Calculated properties

MACE-MPA-0 (machine-learned potential) predicts that HfCo3Si4 in Pm has a volume of 12.4 Å³ per atom.
SevenNet-0 (machine-learned potential) predicts that Mg4CuSe5 in I4/mmm has a volume of 20.4 Å³ per atom.
GGA-PBEsol predicts that orthorhombic nickel monosilicide in Pnma has a volume of 11.8 Å³ per atom. Experiment gives NiSi (Pnma) a volume of 12.10 Å³/atom (diffraction).
CHGNet 0.3.0 (machine-learned potential) gives MoRu2Ir2Al4 in P3m1 (+1.5% uniaxial strain along [0001]) a volume of 17.4 Å³ per atom.
PBE+D3(BJ) predicts that In2Ga2S3Se in P3m1 ((0001)-plane biaxial strain: +1%) has a volume of 24.9 Å³ per atom.
SevenNet-0 (machine-learned potential) predicts that Na2FeVO4 in C2/m has a volume of 11.0 Å³ per atom.
GGA-PBE predicts that NbWMoSi6 in Fmm2 ((001)-plane biaxial strain: +2.4%) has a volume of 14.6 Å³ per atom.
PET-OMat-S (machine-learned potential) predicts that zinc-blende CdS in F-43m (+0.75% biaxial strain in the (110) plane) has a volume of 26.4 Å³ per atom. When unstrained CdS (F-43m) is measured, the volume is 24.81 Å³/atom (diffraction).